Simulation summary

formula; space group; system; lab value; theory; remark; result
CsPb2F5; I4/mmm; -; -; DFT (PBEsol); -; static relative permittivity 18
CaMgAl2; Fm-3m; -; -; SevenNet-l3i5 (machine-learned potential); -; bulk modulus K 45 GPa
In3Al3P5N; P3m1; -; -; PET-MAD-S 1.6 (machine-learned potential); -; "C44 34.33 GPa; Voigt-Reuss-Hill Poisson ratio ν_VRH 0.282; Vickers hardness HV from an empirical formula 6.168 GPa; isotropic aggregate VP 5.886 km/s; polycrystalline shear wave velocity 3.244 km/s; θD from the mean sound velocity 389.0 K"
Cu2Bi2O2SSe; P4mm; -; -; vdW-DF2; -; mean atomic volume 19 Å3/atom
NaGeP; P63mc; -; -; DFT (PBEsol); -; "directionally averaged hole effective mass (harmonic mean) 0.435 m₀; Voigt–Reuss–Hill shear modulus 28.00 GPa; E_VRH 68.92 GPa; C11 109.4 GPa; C12 23.21 GPa"
LaGeAl; P-6m2; -; LaGeAl (I41md): volume 23.23 Å³/atom (diffraction); DFT-LDA; -; mean atomic volume 22 Å3/atom
CsO (caesium peroxide); Cmce; +1.5% uniaxial strain along [010]; unstrained CsO (Immm): density 4.74 g/cm³ (powder, X-ray density); r2SCAN meta-GGA; -; "a 7.541 Å; unit-cell parameter b 7.822 Å; length of lattice vector c 7.170 Å; ρ_calc 4.677 g/cm^3; average distance from each atom to its closest neighbor 2.229 Å; minimum distance from O to its nearest neighbors 1.495 Å"
WV2; Fd-3m; -; -; DFT (PBEsol); -; bulk modulus K 253 GPa
ScInGeAl; P-1; -; -; HSE06 hybrid DFT; -; mean atomic volume 19 Å3/atom
Cu2SnTe3; Imm2; +1.6% biaxial strain in the (001) plane; -; DFT-LDA; without LO-TO splitting; top zone-centre optical mode 189 cm-1
SnGe2SiO8; P-4; -; -; r2SCAN meta-GGA; -; "Voigt–Reuss–Hill shear modulus 14.16 GPa; E_VRH 35.53 GPa; C11 54.22 GPa; C12 -10.33 GPa; C13 21.96 GPa"
HfZr2Ti6CN2; Cm; -; -; r2SCAN meta-GGA; -; E_form -0.9 eV/atom
MgTiN2; I41/amd; -; -; r2SCAN+rVV10; doubtful: it includes the strain energy of another functional's geometry; E_form -1.7 eV/atom
1T-platinum(IV) selenide; -; +1.5% shear strain between [11-20] and [0001]; -; r2SCAN+D3(BJ); -; "average distance from each atom to its closest neighbor 2.511 Å; minimum distance from Pt to its nearest neighbors 2.511 Å; maximum distance from Pt to its first-shell neighbors 2.515 Å"
MnCoNiZn; F-43m; -; -; RPA@PBEsol; doubtful: it includes the strain energy of another functional's geometry; E_form -0.1 eV/atom
Ti3TaNi2; Fmm2; -; -; DFT (PBEsol); -; mean atomic volume 14 Å3/atom
KBaAs; P63/mmc; -; -; r2SCAN meta-GGA; -; mean atomic volume 33 Å3/atom
BaSrScSbO6; F-43m; -; -; r2SCAN+D3(BJ); -; mean atomic volume 13 Å3/atom
MgSnN2; I41/amd; -; -; DFT (PBEsol); without LO-TO splitting; top zone-centre optical mode 580 cm-1
Cd8S3SeTe4; P3m1; -; -; Stillinger-Weber (force field); without LO-TO splitting; top zone-centre optical mode 345 cm-1
Mg3Ti2Ru; P4/mmm; -; -; r2SCAN meta-GGA; -; "near-Fermi-level density of states (DOS, window half-width ≈ 0.2 eV) 0.959 states/eV per atom; Drude ħω_p (rms average over x, y and z) 3.117 eV; ab-plane unscreened plasma frequency 3.531 eV; unscreened plasma frequency along c 2.053 eV; (ρλ)_avg over directions 15.45 10⁻¹⁶ Ω m²; (ρλ)_ab 12.28 10⁻¹⁶ Ω m²"
CoPdNi4; P3m1; -1.2% uniaxial strain along [11-20]; -; EAM (force field); without LO-TO splitting; top zone-centre optical mode 306 cm-1
FeCo3B2; Fmm2; -; -; MACE-MPA-0 (machine-learned potential); -; mean atomic volume 9 Å3/atom
V2RuNiSn2; I-42d; on the lattice of Ta2RuNiSn2; -; DFT (PBEsol); without LO-TO splitting; top zone-centre optical mode 246 cm-1